Simulation summary

Co3Cu3S8 (space group R-3m), neutral Co vacancy, 28-atom cell
functional: SOGGA
density of states N(E) averaged over approximately E_F ± 0.4 eV: 0.570 states/eV per atom

BAs, (110)-oriented slab, with a thickness of about 12 Å
functional: DFT-HSE06
ionization potential (IP): 5.53 eV

B2 FeSi, (110) face, t_film = 17.4 Å
functional: rMS-RPBEl
calculated E_gap: 0.00 eV
experiment: bulk FeSi (cubic, P213): band gap = 0.06 eV (single crystal, electrical resistivity)

Pt-Cu compound Pt3Cu5 (space group No. 166), Co incorporated on the Pt sublattice (Co_Pt), 1 in every 12 substituted
functional: DFT-r2SCAN
remark: doubtful
total spin moment m_s of the cell: 2.056 Bohr magnetons

magnesium cadmium sulfide MgCdS2 (space group No. 59)
functional: r2SCAN+rVV10
calculated largest energy gap near the Fermi level: 1.766 eV
calculated energy gap between occupied and unoccupied states: 1.766 eV

Hg2Zn3Se3Te2 (space group No. 8), (010) face, t_film = 8.5 Å
functional: N12-SX
calculated lowest direct band-gap energy E_dir: 1.982 eV

Ta-Al-Rh compound Ta4AlRh11 (space group No. 139)
functional: MS2
density of states N(E) averaged over approximately E_F ± 0.4 eV: 0.453 states/eV per atom

KHO (space group No. 14), Na incorporated on the K sublattice (Na_K), 1 in every 24 substituted
functional: DD-RSH-CAM
remark: doubtful: the cells may differ in a second way, such as a distortion that only some of them made, so their differences needn't come from the stated change
calculated largest energy gap near the Fermi level: 8.429 eV
calculated energy gap between occupied and unoccupied states: 8.429 eV

Pt3Pd2Zn4 (space group P-3m1), (11-20) surface, 8.5 Å film
functional: DFT-r2SCAN
workfunction: 4.88 eV

CsMgTlTe2 (space group C2/m), (010) surface, 7.0 Å film
functional: DFT-PBEsol
calculated lowest direct band-gap energy E_dir: 1.760 eV

iron antimonide Fe2Sb3 (space group No. 167), (10-11) face, t_film = 7.8 Å
functional: DFT-PBEsol
surface energy γ: 1.33 J m-2

Y6P5As (space group C2/m), (010) surface, 17.9 Å film
functional: DFT-r2SCAN
workfunction: 3.80 eV

lanthanum zinc silicide La2ZnSi (space group No. 11), (010) face, t_film = 10.3 Å
functional: DFT-HSE06
remark: doubtful: it includes the strain energy of another functional's geometry
surface energy γ: 1.01 J m-2

FeCoPt5Ni3 (space group Cm)
functional: DFT-PBEsol
calculated E_gap: 0.00 eV

barium copper oxide BaCuO4 (space group No. 2)
functional: HSE12s
calculated E_gap: 2.36 eV

Ru-Co-Ag compound Ru6CoAg (space group No. 123), Ni incorporated on the Co sublattice (Ni_Co), 1 in every 4 substituted
functional: DFT-r2SCAN
energy of substitution: 0.04 eV